Calculated properties

calcite-type ScBO3 (space group R-3c), (01-12) surface
functional: r²SCAN
surface energy σ: 1.13 J m-2

Pb3CdSe4 (space group R-3m)
functional: r²SCAN+rVV10
bulk modulus: 59 GPa

cubic Sc3GaO6 (space group Ia-3, No. 206)
functional: HSE
calculated Eg (direct): 4.43 eV
crystallographic density Dx: 4.39 g/cm3
energy relative to the most stable decomposition products: 49 meV per atom

orthorhombic Ta3GaSi (space group Cmmm, No. 65)
functional: r²SCAN
shear elastic modulus: 127 GPa
modulus of elasticity in tension: 318 GPa

Zr3InC2 MAX phase
functional: r²SCAN
magnetic moment: 0.00 Bohr magnetons per atom

orthorhombic Sc2SiS(010) surface (space group Cmcm, No. 63)
functional: the study of adsorption in HSE06+D4 (starting from r²SCAN's structures)
energy change on hydrogen adsorption using the HSE06 hybrid functional with Grimme's D4 dispersion: 0.39 eV

α-hafnium oxide phosphate
functional: HSE
calculated Eg (direct): 6.97 eV

orthorhombic Mg2CdTeSe2 (space group Imm2, No. 44)
functional: r²SCAN+rVV10
magnetic moment: 0.00 Bohr magnetons per atom

Sr4Ca11VO16 (space group I4/mmm)
functional: r²SCAN
cell volume per atom: 14.4 A^3/atom

tetragonal GeSiS4 (space group I-4, No. 82)
functional: HSE06 with spin-orbit coupling
calculated bandgap: 3.45 eV

KPd5Sb3 (space group Cmcm)
functional: r²SCAN
magnetic moment: 0.00 Bohr magnetons per atom

hexagonal Zr2Te(10-12) surface (space group P63/mmc, No. 194)
functional: r²SCAN
surface energy σ: 1.26 J m-2

monoclinic Co16Ru47Cd (space group Cm, No. 8)
functional: r²SCAN
bulk modulus: 281 GPa

In4Te3 (space group Pnnm), no spin
functional: r²SCAN
formation enthalpy: -0.40 eV/atom
measured: In4Te3 (Pnnm): formation enthalpy = -235.5 kJ/mol (powder, 298.15 K, bomb calorimetry of the reaction with Te to InTe)

tetragonal Ta3Ru5B2(100) surface (space group P4/mbm, No. 127)
functional: r²SCAN
surface energy σ: 3.12 J m-2

cubic Ga3Ge (space group Fm-3m, No. 225)
functional: r²SCAN
magnetic moment: 0.00 Bohr magnetons per atom